First-principles data

Crystal, Space group, Case, Functional, Remark, Result, expt.
SrCdO2, "P4/mmm, No. 123", -, MACE-MPA-0 (machine-learned potential), -, atomic volume 15.6 A^3/atom, -
TiTaRu2, "Cmcm, No. 63", -, HISS, -, theoretical energy gap 0.00 eV, -
BaNiCl6, "R-3m, No. 166", -, DFT-PBEsol, -, atomic volume 23.3 A^3/atom, -
Au7Rh, Fm-3m, -, PET-OMat-S (machine-learned potential), -, atomic volume 17.4 A^3/atom, -
Cs2K2Cd4As3P, "Cm, No. 8", -, DFT-PBEsol, -, "isotropic shear modulus μ (Hill approximation) 18.15 GPa; VRH Young's modulus 45.01 GPa; highest Γ-point phonon frequency of the simulation cell 274.0 cm^-1; energy of mixing ΔE_mix (reference states: CsKCd2P2 and CsKCd2As2, both in space group P-3m1) 2.291 meV per atom; Poisson's ratio νH in the Hill approximation 0.240; longitudinal sound velocity vl (polycrystalline) 3.365 km s⁻¹", -
IBrCl2, P-1, at 8 GPa, HSE06+D3, -, a 5.013 Å; b 5.250 Å; c-axis lattice parameter 7.980 Å; mass per unit volume 4.783 g/cm^3; mean nearest-neighbour distance 2.430 Å; distance from bromine to the closest atom in its first coordination shell 2.442 Å, -
TiMoCN, I-4m2, on the lattice of TiNbCN, hybrid DFT (HSE06), -, theoretical energy gap 0.00 eV, -
Mn2Co3Al, Cmmm, +2.25% biaxial strain in the (100) plane, DFT (r2SCAN), without LO-TO splitting, highest phonon wavenumber at q = 0 (without LO–TO splitting) 373 cm^-1, -
MgTl2ZnF6, "Fm-3m, No. 225", -, DFT (r2SCAN), doubtful, directional harmonic mean hole mass ⟨1/mh*⟩⁻¹ 1.724 m₀, -
BaAs, "P-62m, No. 189", -, PET-OMat-S (machine-learned potential), -, bulk modulus B 31 GPa, -
Nb2GaAl3, R-3m, on the lattice of Hf2GaAl3, hybrid DFT (HSE06), -, theoretical energy gap 0.00 eV, -
In2Ga2Se2STe, Cm, -, r2SCAN+D3(BJ), -, formation energy -0.60 eV atom⁻¹, -
V6CO2, "P-31m, No. 162", on the lattice of Ti6CO2, DFT (r2SCAN), -, mean nearest-neighbour distance 2.060 Å; mean bond length between the V site and its 3 nearest neighbours 2.097 Å, -
BaCaZnTe3, "Cmcm, No. 63", -, DFT-PBEsol, -, atomic volume 31.9 A^3/atom, -
chalcopyrite MgSiN2, -, at 5 GPa, r2SCAN0, -, theoretical energy gap 5.89 eV, "MgSiN2 (wurtzite-type superstructure, orthorhombic, Pna21) at ambient pressure: band gap 5.6 eV (powder, X-ray absorption and emission spectroscopy)"
MgHgBe2Te4, P3m1, -, evGW0@r2SCAN, -, theoretical energy gap 1.88 eV, -